Calculated properties

When rhombohedral Pt₆HgSn (#166) is calculated with SevenNet-l3i5 (machine-learned potential), the volume is 17 Å³ per atom. We ran PBE on trigonal YAl₃B₂N₆ (#156) and found that its volume is 10 Å³ per atom. We ran GFN1-xTB (tight binding) on monoclinic ordered Si₀.₅Ge₀.₅ (#8) and found that its volume is 23 Å³ per atom. When InB7P8 (Pmm2) (at 1.5 GPa) is calculated with PBE+D3(BJ), the volume is 16 Å³ per atom. When PtAgCu2 (R-3m) (+1.6% uniaxial strain along [0001]) is calculated with PET-OMAD-S (machine-learned potential), the volume is 14 Å³ per atom. We ran PET-OMAD-S (machine-learned potential) on B2 RuGa (Pm-3m) and found that its volume is 13 Å³ per atom. Measurements on RuGa (Pm-3m) find a volume of 13.64 Å³/atom (diffraction). When orthorhombic LiAuAsCl (#59) is calculated with PBEsol, the volume is 20 Å³ per atom. We ran PBE on tetragonal Be₁₂Ti (#139) (+1.5% (100) biaxial strain) and found that its volume is 9 Å³ per atom. When rock-salt zirconium mononitride is calculated with MACE-MPA-0 (machine-learned potential), the volume is 12 Å³ per atom. Experimentally, ZrN (Fm-3m) has a volume of 11.99 Å³/atom (diffraction). We ran PBE on tetragonal ordered GaP₀.₂As₀.₈ (#82) (-1.5% (001) biaxial strain) and found that its volume is 23 Å³ per atom. We ran PBE on rhombohedral CdZn₂S₃ (#146) and found that its volume is 22 Å³ per atom. We ran PBE on rhombohedral ordered Mg₀.₅Zn₀.₅Si₀.₅Ge₀.₅O₃ (#146) (+1.5% (0001) biaxial strain) and found that its volume is 10 Å³ per atom.